crystal, symmetry, case, method, remark, cell volume per atom [Å^3/atom], experiment
Ni3S4, R-3m, -, r2SCAN+rVV10, -, 15, Ni3S4 (Fd-3m): volume = 16.05 Å³/atom (diffraction)
Ag2CdTiSSe3, Amm2, -, r2SCAN, -, 26, -
Ca₂ZrTiN₄, P4mm, -, HSE06, -, 15, -
RuIr₃, Pm3̄m, -, vdW-DF, -, 15, -
Fe2Al3Ga, Fd-3m, -, HISS, -, 13, -
Co4PtNi4, I4/mmm, -, r2SCAN, -, 11, -
Pd₄Ag₅, Immm, (100) in-plane biaxial strain of -1.5%, r2SCAN, -, 16, -
TaCu₅, P6̄2m, "ε_[0001] = +1%, uniaxial", r2SCAN, -, 13, -
RuIr₈, I4/mmm, -, PBEsol, -, 14, -
Hg5Se2Te3, Immm, -, PBEsol, -, 25, -
Ag₄SnGeSe₂Te₄, Cm, -, PET-MAD-S 1.6 (machine-learned potential), -, 31, -
hcp Fe, P6₃/mmc, -, SevenNet-0 (machine-learned potential), -, 10, "Fe (Im-3m): volume = 11.70 Å³/atom (8 K, diffraction)"
NbMo₈, I4/mmm, (001) in-plane biaxial strain of -1%, MACE-MPA-0 (machine-learned potential), -, 16, -
Na₅H₄F, R3̄m, -, HSE06, -, 14, -
Ag₇Cu, P4/mmm, (110) in-plane biaxial strain of -1%, PBEsol, -, 16, -
Cu₂GaAlSe₄, Aem2, -, PBEsol, -, 22, -
In₂GaBN₄, I4̄2m, -, r2SCAN, -, 12, -
GaAlSTeSe, P1, -, r2SCAN, -, 27, -
CoIr3, Pm-3m, -2.4% biaxial strain in the (001) plane, vdW-DF-C09, -, 13, -
Ni7AgIn4, Imm2, at 2.5 GPa, PBEsol, -, 14, -
Ti₆CoGa₂, P6̄2m, -, r2SCAN+rVV10, -, 16, -
ε1-Cu3Ge, Pmmn, +2.4% uniaxial strain along [010], PBEsol, -, 12, -
NiNb₂O₆, P4₂/mnm, -, PBEsol, -, 11, NiNb2O6 (Pbcn): volume = 11.16 Å³/atom (diffraction)
TiC, P6₃/mmc, -, PET-MAD-S 1.6 (machine-learned potential), -, 11, TiC (Fm-3m): volume = 10.13 Å³/atom (diffraction)
Na3Sc3Ga2N6, P-6, +0.8% biaxial strain in the (0001) plane, SevenNet-l3i5 (machine-learned potential), -, 14, -
La₃Al₁₅Ti₅O₃₇, Cc, -, r2SCAN+D3(BJ), doubtful: the cell isn't fully relaxed, 10, "volume = 9.93 Å³/atom (293 K, diffraction)"
C₄H₁₀N₂O₄, Pccn, -, PET-MAD-S 1.6+D3(BJ) (machine-learned potential), -, 8, "volume = 8.60 Å³/atom (293 K, diffraction)"
Fe5PtNi2, I4/mmm, -, PET-OMat-S (machine-learned potential), -, 12, -
Sn₂PbCdS₄, Cmmm, -, vdW-DF-cx, -, 24, -
K4NiPdS4, C2/m, -3.6% biaxial strain in the (001) plane, PBEsol, -, 22, -
Li₂TlGaSe₄, C2, -, PBEsol, -, 25, -
PbNa₂GeO₄, I222, -, HSE06, -, 14, -